First-principles data

## Cu₂SbNS₈ (C2)
r²SCAN+D3(BJ) results
formation energy: 0.2 eV per atom

## Pd₅SnSe₂ (I4/mmm)
HSE06+D3(BJ) results
volume: 17 Å³ per atom

## AgCu₂PS₄ (Pmn2₁), +2.4% uniaxial strain parallel to [010]
DFT (PBEsol) results
volume: 18 Å³ per atom

## GaAl₃AsSb₃ (Amm2)
hybrid DFT (HSE06) results
remark: without LO-TO splitting
highest zone-center phonon: 355 cm⁻¹

## MgCd₂InPd₆Si₂ (R3m)
revTPSS results
density of states within about 0.4 eV of the Fermi level: 0.362 states/eV per atom

## La3YAg4Te8 (P1)
hybrid DFT (HSE06) results
density: 6.274 g/cm³
mean distance to the nearest neighbour: 2.942 Å
lattice constant a: 4.790 Å
lattice constant b: 7.229 Å
lattice constant c: 14.96 Å
mean distance from Y to its 9 nearest neighbours: 3.338 Å

## CdHgZn2S4 (R3m)
DFT (r2SCAN) results
hole mass (harmonic mean over directions): 0.396 m_e

## BeZnPb₂P₂As₂ (P1)
PET-OMat-S (machine-learned potential) results
volume: 24 Å³ per atom

## RbPbIrH6 (P3m1)
PET-OMat-S (machine-learned potential) results
elastic constant C44: 17.75 GPa
Poisson's ratio (Hill average): 0.248
longitudinal speed of sound in a polycrystal: 2.677 km/s
transverse speed of sound in a polycrystal: 1.550 km/s
elastic Debye temperature: 204.5 K

## RbTcF₆ (Fm3̄m)
DFT (PBEsol) results
lowest optical phonon at the zone centre (negative if imaginary): 13.16 cm⁻¹

## Cu₂ZrCl₆ (R3̄)
DFT-LDA results
remark: without LO-TO splitting
highest zone-center phonon: 331 cm⁻¹

## NbIrP (P-62m)
DFT (r2SCAN) results
formation energy: -0.8 eV per atom

## NbMoCuAl₃ (R3m)
DFT (r2SCAN) results
computed band gap: 0.0 eV

## D019 WCo₃ (P6₃/mmc)
r²SCAN+rVV10 results
volume: 11 Å³ per atom
measured: volume = 11.69 Å³/atom (diffraction)

## Ti5Sn (Cmmm)
DFT (PBEsol) results
remark: without LO-TO splitting
highest zone-center phonon: 279 cm⁻¹

## BaScAgTeSe₂ (Cmc2₁)
DD-PBE0 results
computed band gap: 1.6 eV

## Cu2Te2S (C2/m)
r²SCAN+SOC results
formation energy: -0.1 eV per atom

## HfMoGe4 (C2/m), on the lattice of NbMoGe4
DFT (PBEsol) results
lowest optical phonon at the zone centre (negative if imaginary): 137.1 cm⁻¹

## ZrMo2O8 (Pmn21), +2% uniaxial strain along [001], other dimensions held
r²SCAN+SOC results
energy relative to the unstrained cell: 2.303 meV/atom
uniaxial stress, positive in tension: 1.870 GPa

## Ba2AuAs (Fm-3m)
DFT (PBEsol) results
volume: 30 Å³ per atom

## chalcopyrite ZnSnAs2 (I-42d)
r²SCAN+D3(BJ)+SOC results
volume: 25 Å³ per atom
measured: volume = 25.04 Å³/atom (diffraction)

## Mn₂CoZn (P4mm), at p = 5 GPa
hybrid DFT (HSE06) results
remark: doubtful: it relaxed to a cell whose proportions differ from the given one's by over 8%
magnetic moment: 2.5 μB per atom

## VAl (Cmmm)
DFT (r2SCAN) results
formation energy: -0.3 eV per atom

## Hf₂W₃Pt (R3̄m)
mBEEF results
computed band gap: 0.0 eV

## Cs2Pd2CoS4 (Fmmm)
MACE-MPA-0 (machine-learned potential) results
formation energy: -0.7 eV per atom

## Pb₂F₂ClBr (P4mm)
MS2 results
computed smallest direct gap: 3.172 eV

## Cs4AuCuAs2 (C2/m)
DFT (PBEsol) results
remark: doubtful
static dielectric constant: 14

## CuMg2AlS4 (I-4)
DFT (PBEsol) results
bulk modulus: 72 GPa

## strontium zincate (Pnma), at p = 8 GPa
hybrid DFT (HSE06) results
computed band gap: 4.1 eV
measured: SrZnO2 (Pnma): band gap = 3.95 eV (nanostructure, optical absorption edge)

## CdSc₂O (R3m)
DFT-LDA results
density of states within about 0.2 eV of the Fermi level: 0.638 states/eV per atom
mean Fermi velocity: 2.601 10⁵ m/s

## TaNb₅S₆ (P3̄1m)
DFT (PBEsol) results
remark: without LO-TO splitting
highest zone-center phonon: 396 cm⁻¹

## In₂Ga₆Se₇S (P3m1), +1% (0001) biaxial strain
HSE06+D3(BJ) results
remark: without LO-TO splitting
highest zone-center phonon: 323 cm⁻¹